DFT results

DFT-r2SCAN predicts that VTa2Nb2 in C2/m (remark: without LO-TO splitting) has a maximum zone-center phonon frequency (no LO-TO splitting) of 193 1/cm.
vdW-DF-cx gives LaHfIr2 in P4/mmm (remark: without LO-TO splitting) a maximum zone-center phonon frequency (no LO-TO splitting) of 175 1/cm.
DFT-r2SCAN gives Mn2PtNi9 in P-3m1 (remark: without LO-TO splitting) a maximum zone-center phonon frequency (no LO-TO splitting) of 278 1/cm.
DFT-PBEsol gives MgPbHg2S4 in I-42m (remark: without LO-TO splitting) a maximum zone-center phonon frequency (no LO-TO splitting) of 324 1/cm.
PET-MAD-S 1.6+D3(BJ) (machine-learned potential) gives BeZn2Te3 in P3m1 (at 1.5 GPa) (remark: without LO-TO splitting) a maximum zone-center phonon frequency (no LO-TO splitting) of 477 1/cm.
rVV10 predicts that PtNO2F6 in Cmmm (at 3 GPa) (remark: without LO-TO splitting) has a maximum zone-center phonon frequency (no LO-TO splitting) of 2318 1/cm.
HSE06+D3(BJ) predicts that NbOClBr2 in C2 (remark: without LO-TO splitting) has a maximum zone-center phonon frequency (no LO-TO splitting) of 697 1/cm.
MACE-MPA-0 (machine-learned potential) predicts that In6AlN6Sb in R3m (remark: without LO-TO splitting) has a maximum zone-center phonon frequency (no LO-TO splitting) of 663 1/cm.
MACE-MPA-0 (machine-learned potential) predicts that Ti3In5 in Pmmm (remark: without LO-TO splitting) has a maximum zone-center phonon frequency (no LO-TO splitting) of 196 1/cm.
DFT-PBEsol gives Hg2SnPbAs4 in I-42m (remark: without LO-TO splitting) a maximum zone-center phonon frequency (no LO-TO splitting) of 210 1/cm.
DFT-HSE06 gives ordered Sn0.5Ge1.5C in Cm (remark: without LO-TO splitting) a maximum zone-center phonon frequency (no LO-TO splitting) of 1010 1/cm.
DFT-PBEsol gives ZnN in F-43m (on the lattice of CoN) (remark: without LO-TO splitting) a maximum zone-center phonon frequency (no LO-TO splitting) of 633 1/cm.
DFT-r2SCAN predicts that Co2ZnSn in Fm-3m (+1.6% biaxial strain in the (110) plane) (remark: without LO-TO splitting) has a maximum zone-center phonon frequency (no LO-TO splitting) of 231 1/cm.
DFT-PBEsol gives Pb2Zn3S3Se2 in R3m (remark: without LO-TO splitting) a maximum zone-center phonon frequency (no LO-TO splitting) of 301 1/cm.
DFT-HSE06 predicts that half-Heusler TaRhSn (remark: without LO-TO splitting) has a maximum zone-center phonon frequency (no LO-TO splitting) of 228 1/cm.
DFT-r2SCAN predicts that Pb2Sn2S3Se in R-3m (remark: without LO-TO splitting) has a maximum zone-center phonon frequency (no LO-TO splitting) of 232 1/cm.
DFT-r2SCAN gives Ga2B3P5 in Imm2 (remark: without LO-TO splitting) a maximum zone-center phonon frequency (no LO-TO splitting) of 736 1/cm.
DFT-r2SCAN gives Mo6B3C in Amm2 (remark: without LO-TO splitting) a maximum zone-center phonon frequency (no LO-TO splitting) of 582 1/cm.
DFT-HSE06 predicts that Heusler MnFe2Si (+1.5% uniaxial strain along [001]) (remark: doubtful; without LO-TO splitting) has a maximum zone-center phonon frequency (no LO-TO splitting) of 439 1/cm.
Experimentally, unstrained InP (zinc blende, F-43m) has a highest zone-centre phonon of 302 cm⁻¹ (confocal micro-Raman). DFT-HSE06 gives WZ InP (-1.6% uniaxial strain along [11-20]) (remark: without LO-TO splitting) a maximum zone-center phonon frequency (no LO-TO splitting) of 338 1/cm.
SevenNet-0 (machine-learned potential) predicts that ordered K0.5Li0.5AlSi in P4mm (remark: without LO-TO splitting) has a maximum zone-center phonon frequency (no LO-TO splitting) of 317 1/cm.
DFT-r2SCAN predicts that ordered Cs0.5Na0.5ZnSb in P-3m1 (remark: without LO-TO splitting) has a maximum zone-center phonon frequency (no LO-TO splitting) of 206 1/cm.
DFT-PBEsol predicts that KAgO2 in C2/m (remark: without LO-TO splitting) has a maximum zone-center phonon frequency (no LO-TO splitting) of 581 1/cm.
DFT-r2SCAN predicts that YScInN3 in P3m1 (-1.5% biaxial strain in the (10-10) plane) (remark: without LO-TO splitting) has a maximum zone-center phonon frequency (no LO-TO splitting) of 619 1/cm.
DFT-r2SCAN gives Al5P2As2Bi in R3m (-1.5% biaxial strain in the (0001) plane, other dimensions held) (remark: without LO-TO splitting) a maximum zone-center phonon frequency (no LO-TO splitting) of 449 1/cm.
HSE12 gives kotulskite (PdTe) in P63/mmc (+2.4% uniaxial strain along [1-100]) (remark: without LO-TO splitting) a maximum zone-center phonon frequency (no LO-TO splitting) of 185 1/cm.
PET-OMat-S (machine-learned potential) predicts that LaScAl2 in P4/mmm (remark: without LO-TO splitting) has a maximum zone-center phonon frequency (no LO-TO splitting) of 246 1/cm.
SevenNet-0 (machine-learned potential) gives Al4NAs3 in Amm2 (remark: without LO-TO splitting) a maximum zone-center phonon frequency (no LO-TO splitting) of 469 1/cm.
PET-OMat-S+D3(BJ) (machine-learned potential) predicts that SiSSe in C2/m (remark: without LO-TO splitting) has a maximum zone-center phonon frequency (no LO-TO splitting) of 564 1/cm.
DFT-HSE06 gives CsLi2Cl2I in P21/m (remark: without LO-TO splitting) a maximum zone-center phonon frequency (no LO-TO splitting) of 473 1/cm.
DFT-HSE06 gives TiCu3Al4 in P4/mmm (remark: without LO-TO splitting) a maximum zone-center phonon frequency (no LO-TO splitting) of 337 1/cm.
As measured, unstrained BAs (zinc blende, F-43m) has a highest zone-centre phonon of 697.7 cm⁻¹ (single crystal, Raman spectroscopy). GFN1-xTB (tight binding) predicts that cubic BAs (+0.8% uniaxial strain along [110]) (remark: without LO-TO splitting) has a maximum zone-center phonon frequency (no LO-TO splitting) of 702 1/cm.